Computed values

We ran DFT (PBEsol) on monoclinic Si<sub>5</sub>GeN<sub>8</sub> in Pm, monoclinic (-2.4% strain applied along the [010] axis) and found that its lattice constant a is 7.715 Å, its lattice constant b is 2.868 Å, its lattice constant c is 7.738 Å, its density is 3.634 g/cm³, its mean distance to the nearest neighbour is 1.733 Å and its shortest distance from N to its first shell of neighbours is 1.717 Å. When m-hafnium(IV) oxide is calculated with DFT (PBEsol), the volume is 11.2 Å³/atom. As measured, it has a volume of 11.53 Å³/atom (diffraction). When TaVNb2O10 in P1 (-4.5% biaxial strain in the (010) plane) is calculated with DFT (PBE), the lattice constant a is 5.262 Å, the lattice constant b is 5.730 Å, the lattice constant c is 6.347 Å, the density is 5.202 g/cm³, the mean distance to the nearest neighbour is 1.810 Å and the shortest distance from Nb to its first shell of neighbours is 1.775 Å. When cubic MgZn<sub>3</sub>O<sub>4</sub> in Pm-3m, cubic is calculated with DFT-LDA, the formation energy is -2.00 eV/atom. We ran WC on L10 TiGa and found that its elastic Debye temperature is 449.9 K. We ran DFT (r2SCAN) on orthorhombic HfZr<sub>3</sub>O<sub>8</sub> in Amm2, orthorhombic (-3% (001) biaxial strain) and found that its energy relative to the unstrained cell is 40.00 meV/atom and its mean in-plane stress, positive in tension is -19.41 GPa. When trigonal Mo<sub>2</sub>SeTe<sub>3</sub> in P3m1, trigonal (+1.5% (0001) biaxial strain) is calculated with PBE+D3(BJ), the lattice constant a is 3.492 Å, the lattice constant c is 13.35 Å, the density is 7.701 g/cm³, the mean distance to the nearest neighbour is 2.667 Å, the shortest distance from Se to its first shell of neighbours is 2.565 Å and the longest distance from Se to its first shell of neighbours is 2.565 Å. We ran DFT (r2SCAN) on a sheet of Hf4ZrSe10 and found that its electron affinity is 4.99 eV.